GW (G₀W₀@PBE) predicts that Ga2AlAs2P in I-4m2 has a computed energy band gap of 1.90 eV. PBEsol gives BaMnO3 in P63mc (+0.75% biaxial strain in the (0001) plane) a maximum spin magnetic moment on a single atom of 2.693 μB, a strain energy of 0.641 meV per atom and a mean in-plane normal stress in the tension-positive convention of 1.446 GPa. Measurements on unstrained BaMnO3 (P63/mmc) find an ordered moment of 1.31 μB (for Mn, 1.7 K, neutron powder diffraction). Stillinger-Weber (force field) predicts that CdHg3Se2Te2 in Pm has a lowest optical phonon frequency at Γ (imaginary shown as negative) of 41.71 cm^-1. PET-OMat-S (machine-learned potential) predicts that CsGaRe2O6 in P4/mmm (-3% (001) biaxial strain, out-of-plane dimension fixed) has a strain energy of 33.31 meV per atom and a mean in-plane normal stress in the tension-positive convention of -13.89 GPa. PBE gives Sn2CGe in P3m1 an average volume per atom of 22.7 Å³/atom. PBEsol gives ordered Ba0.5Sr0.5TiO3 in Imm2 (+2.4% strain applied along the [100] axis) a computed minimum direct band gap of 2.135 eV. As measured, Ba0.5Sr0.5TiO3 (alloy, Pm-3m) has a smallest direct gap of 3.96 eV (film, optical transmittance). PBE predicts that Fe2B in I4/mcm has a magnetic moment per atom of 1.03 μB per atom. Experiment gives it a saturation moment per atom of 1.27 μB (CuAl2 type). PBE gives Al2NP in P3m1 a lowest optical phonon frequency at Γ (imaginary shown as negative) of 144.1 cm^-1. PBE predicts that Cs2SnI6 in Fm-3m has a computed minimum direct band gap of 0.266 eV. PET-OMAD-S (machine-learned potential) predicts that LuGa2AlO6 in Cm (-1.5% biaxial strain in the (001) plane) has an average volume per atom of 11.2 Å³/atom. SCAN predicts that ordered BaZr0.5Ti0.5O3 in P4mm (remark: doubtful: it includes the strain energy of another functional's geometry) has an E_form of -3.56 eV/atom. PBE predicts that Sc3Tl in Pm-3m has an average volume per atom of 23.3 Å³/atom.